Computed values

Within optB88-vdW, tetragonal TaVWRu in P4mm is found to have a mean atomic volume of 15.3 Å³ per atom.
Within HSE06, trigonal TlMgInCl6 in P312 is found to have a mean atomic volume of 30.1 Å³ per atom.
Ca3Te2Se in Immm was studied in SevenNet-l3i5 (machine-learned potential), where its mean atomic volume equals 30.6 Å³ per atom.
Within HISS+SOC, La4Sc4SeS in C2/m is found to have a mean atomic volume of 29.0 Å³ per atom.
monoclinic PbGeSn2S3Se in Pm was studied in SOGGA, where its mean atomic volume equals 23.7 Å³ per atom.
Within PET-OMAD-S (machine-learned potential), triclinic NaBr3 in P-1 is found to have a mean atomic volume of 33.3 Å³ per atom.
cubic antiperovskite Li3SH was studied in HSE06, where its mean atomic volume equals 10.8 Å³ per atom.
tetragonal Ti2Pt in I4/mmm was studied in rev-vdW-DF2, where its mean atomic volume equals 15.8 Å³ per atom.
monoclinic SrCa3Hg8 in Cm was studied in PET-OMAD-S (machine-learned potential), where its mean atomic volume equals 25.1 Å³ per atom.
Within r2SCAN, monoclinic HgZn2Se3 in C2 is found to have a mean atomic volume of 22.7 Å³ per atom.
Within PET-OMat-S+D3(BJ) (machine-learned potential), CH4 in I-43m (at 1 GPa) is found to have a mean atomic volume of 8.1 Å³ per atom.
When CuS (P63/mmc) is measured, the volume is 17.01 Å³/atom (diffraction). CuS in P63mc was studied in MACE-MPA-0 (machine-learned potential), where its mean atomic volume equals 18.0 Å³ per atom.